Experiment gives unstrained TaNO (P21/c) a highest zone-centre phonon of 835 cm⁻¹ (powder, Raman at ambient conditions). At the r2SCAN level, anatase-type TaNO (-3% equibiaxial strain in (001)) (remark: without LO-TO splitting) shows a highest optical phonon frequency at Γ of 784 1/cm.
At the r2SCAN level, ScSbO$_{4}$ in #65 (uniaxial strain ∥ [010]: +0.8%) (remark: without LO-TO splitting) shows a highest optical phonon frequency at Γ of 776 1/cm.
According to r2SCAN, L12 InPt$_{3}$ in #221 (uniaxial strain ∥ [111]: +1.5%) (remark: without LO-TO splitting) has a highest optical phonon frequency at Γ of 180 1/cm.
At the r2SCAN+D3(BJ) level, Sb$_{2}$S$_{2}$Se in #166 (under 1.5 GPa pressure) (remark: without LO-TO splitting) shows a highest optical phonon frequency at Γ of 288 1/cm.
According to r2SCAN, RbBrF in #139 (remark: without LO-TO splitting) has a highest optical phonon frequency at Γ of 288 1/cm.
At the r2SCAN level, PbSnZn$_{2}$Sb$_{4}$ in #82 (under 1.5 GPa pressure) (remark: without LO-TO splitting) shows a highest optical phonon frequency at Γ of 210 1/cm.
According to EAM (force field), PdTa$_{3}$ in #65 (remark: doubtful: it relaxed to a cell whose proportions differ from the given one's by over 8%; without LO-TO splitting) has a highest optical phonon frequency at Γ of 171 1/cm.
According to SevenNet-l3i5 (machine-learned potential), Al$_{3}$PAs$_{2}$ in #156 (in the Al$_{3}$PSb$_{2}$ lattice) (remark: without LO-TO splitting) has a highest optical phonon frequency at Γ of 338 1/cm.
According to CHGNet 0.3.0 (machine-learned potential), Pt$_{10}$TaHf in #12 (-1% equibiaxial strain in (001)) (remark: without LO-TO splitting) has a highest optical phonon frequency at Γ of 149 1/cm.
According to LDA, Ga$_{3}$CuAs$_{2}$Te$_{2}$ in #115 (+1% equibiaxial strain in (110)) (remark: without LO-TO splitting) has a highest optical phonon frequency at Γ of 258 1/cm.
According to HSE06, SnAlCaH in #156 (remark: without LO-TO splitting) has a highest optical phonon frequency at Γ of 1367 1/cm.
At the PBEsol level, CsRbSbF5 in Amm2 (+0.8% biaxial strain in the (100) plane) (remark: without LO-TO splitting) shows a highest optical phonon frequency at Γ of 521 1/cm.
According to SOGGA, AlCuCl$_{4}$ in #82 (remark: without LO-TO splitting) has a highest optical phonon frequency at Γ of 471 1/cm.
At the HSE06 level, HgLi$_{2}$SiSe$_{2}$Te$_{2}$ in #42 (strained +2.4% in shear between [010] and [100]) (remark: without LO-TO splitting) shows a highest optical phonon frequency at Γ of 413 1/cm.
At the HISS level, ScSbSe in #139 (remark: without LO-TO splitting) shows a highest optical phonon frequency at Γ of 236 1/cm.
According to PBEsol, LaRb$_{3}$I$_{6}$ in #12 (remark: without LO-TO splitting) has a highest optical phonon frequency at Γ of 138 1/cm.
According to GFN1-xTB (tight binding), ordered In$_{0.25}$Al$_{0.75}$P$_{0.75}$As$_{0.25}$ in #156 (in the InGa$_{3}$P$_{3}$As lattice) (remark: without LO-TO splitting) has a highest optical phonon frequency at Γ of 396 1/cm.
At the PET-MAD-S 1.6 (machine-learned potential) level, Mg$_{3}$Ba$_{2}$Ge in #166 (remark: without LO-TO splitting) shows a highest optical phonon frequency at Γ of 279 1/cm.
At the MACE-MPA-0+D3(BJ) (machine-learned potential) level, GaSBr in #31 (remark: without LO-TO splitting) shows a highest optical phonon frequency at Γ of 347 1/cm.
According to PET-OMAD-S (machine-learned potential), ordered PbSnSeTe$_{0.5}$S$_{0.5}$ in #8 (uniaxial strain ∥ [010]: -1.6%) (remark: without LO-TO splitting) has a highest optical phonon frequency at Γ of 167 1/cm.
At the SevenNet-0 (machine-learned potential) level, IrPbRbH$_{6}$ in #216 (remark: without LO-TO splitting) shows a highest optical phonon frequency at Γ of 1924 1/cm.
According to SevenNet-l3i5 (machine-learned potential), ordered Ca$_{0.25}$Sr$_{0.75}$S in #123 (remark: without LO-TO splitting) has a highest optical phonon frequency at Γ of 267 1/cm.
At the HSE06 level, ZnNiCoMn in #216 (remark: doubtful; without LO-TO splitting) shows a highest optical phonon frequency at Γ of 245 1/cm.
According to r2SCAN, B$_{7}$N$_{4}$P$_{3}$ in #119 (under 3 GPa pressure) (remark: without LO-TO splitting) has a highest optical phonon frequency at Γ of 1086 1/cm.